compound, symmetry, case, theory, remark, result, expt.
Cu4PbCaO6, Pmm2, 1 + 1 superlattice, PBEsol, -, density of states within about 0.4 eV of the Fermi level 0.314 states/eV per atom; shear modulus (Hill average) 24.28 GPa; Young's modulus (Hill average) 65.27 GPa; highest zone-centre vibration of the computed cell 616.8 cm⁻¹; Poisson's ratio (Hill average) 0.344; longitudinal speed of sound in a polycrystal 4.004 km/s, -
WVLa2N4, Pmma, 2 + 2 superlattice, r2SCAN, -, volume 14 Å³/atom, -
SnNi2Co2U, Imm2, 1 + 1 superlattice, HSE06, doubtful: it includes the strain energy of another functional's geometry, formation energy 0.1 eV/atom, -
RbBrCl2, R-3m, -, PBEsol+D3, -, hole mass (harmonic mean over directions) 1.705 m_e, -
RuScHf, Pmmm, 1 + 1 superlattice, PET-OMAD-S (machine-learned potential), -, shear modulus (Hill average) 56.62 GPa; Young's modulus (Hill average) 145.1 GPa; Poisson's ratio (Hill average) 0.281; longitudinal speed of sound in a polycrystal 4.345 km/s; transverse speed of sound in a polycrystal 2.397 km/s; elastic Debye temperature 302.2 K, -
Sn2MnMo3C2, P3m1, -, HLE17, -, density of states within about 0.4 eV of the Fermi level 0.723 states/eV per atom; spin polarisation near the Fermi level 5.78 %; largest spin moment on one atom 3.199 μB, -
Au3GaTe2Se2, Cm, 2 + 2 superlattice, PET-OMat-S (machine-learned potential), -, formation energy -0.1 eV/atom, -
NiAg, Cmmm, -, LDA, -, density of states within about 0.4 eV of the Fermi level 1.180 states/eV per atom; spin polarisation near the Fermi level -39.59 %; largest spin moment on one atom 0.409 μB, -
Cu2AuNiPt2Fe2, P-4m2, 1 + 1 superlattice, r²SCAN+rVV10, -, net magnetic moment 1.0 μB/atom, -
AlReSi, P4/nmm, -, r²SCAN-L, -, volume 14 Å³/atom, -
Co2Ir3Zn3, Pmmn, 2 + 2 superlattice, HSE06, doubtful: the cell isn't fully relaxed, density of states within about 0.4 eV of the Fermi level 0.400 states/eV per atom; spin polarisation near the Fermi level -2.99 %; largest spin moment on one atom 2.198 μB, -
Cr2V, Fd-3m, -, revTPSS, -, volume 12 Å³/atom, -
Gd3GaO, Pm-3m, -, HSE06, -, calculated band gap 0.0 eV, -
Ga2BeTe4, I-4, -, r2SCAN, -, mean electron effective mass 0.50 m_e, -
CsKBa2Sb2, P-6m2, 2 + 2 superlattice, r2SCAN, -, elastic Debye temperature 168.9 K, -
manganese selenide, P6_3/mmc, -, r2SCAN, not the ground state; doubtful: it relaxed to a cell whose proportions differ from the given one's by over 8%, volume 21 Å³/atom, MnSe (P63mc): volume 24.70 Å³/atom (diffraction)
PdPtNi2Ge2, P4mm, 1 + 1 superlattice, HSE06, -, calculated band gap 0.0 eV, -
PuSn2, P6/mmm, -, vdW-DF-cx, doubtful: it includes the strain energy of another functional's geometry, formation energy -0.3 eV/atom, -
Hf4AgHgN2, P-3m1, 2 + 2 superlattice, HSE06, -, volume 16 Å³/atom, -
Co3NiCa4, Pmm2, -, LDA, -, net magnetic moment 0.3 μB/atom, -
AuBa2As, Fm-3m, -, HSE06, -, calculated band gap 0.9 eV, -
AgAl, P-3m1, 4 + 4 superlattice, LDA, -, density of states within about 0.4 eV of the Fermi level 0.294 states/eV per atom, -
In2Au4BiSb, Amm2, 1 + 1 superlattice, r2SCAN, -, density 12.46 g/cm³; mean distance to the nearest neighbour 2.839 Å; lattice constant a 8.238 Å; lattice constant b 4.023 Å; lattice constant c 10.84 Å; mean distance from Sb to its 5 nearest neighbours 2.836 Å, -
Ag2BaSb2, I4/mmm, -, HSE12s, -, density of states within about 0.4 eV of the Fermi level 0.281 states/eV per atom, -
alpha-PbO2-type SnO2, Pbcn, -, r²SCANh, -, median energy of the optical transitions 10.69 eV, -
Al2CuRuCo, P4mm, 1 + 1 superlattice, PBEsol, -, volume 12 Å³/atom, -
CaMgPN3, Cm, 1 + 1 superlattice, PBEsol, -, mean electron effective mass 0.39 m_e, -
MoTaN, P4/nmm, -, r2SCAN, -, volume 12 Å³/atom, volume 12.34 Å³/atom (diffraction)
NiMnPdCo, R-3m, 2 + 2 superlattice, PBEsol, -, density of states within about 0.4 eV of the Fermi level 1.414 states/eV per atom; spin polarisation near the Fermi level -16.20 %; largest spin moment on one atom 1.791 μB, -
Al4CoFe2, I4/mmm, -, OFR2, doubtful: it includes the strain energy of another functional's geometry, formation energy -0.3 eV/atom, -
CuAlPt2W2, P2_1/m, 2 + 2 superlattice, MACE-MPA-0 (machine-learned potential), -, shear modulus (Hill average) 64.11 GPa; Young's modulus (Hill average) 173.7 GPa; Poisson's ratio (Hill average) 0.354; longitudinal speed of sound in a polycrystal 4.250 km/s; transverse speed of sound in a polycrystal 2.020 km/s; elastic Debye temperature 274.7 K, -
TaSeS, R3m, 2 + 2 superlattice, LDA, -, density of states within about 0.4 eV of the Fermi level 0.655 states/eV per atom, -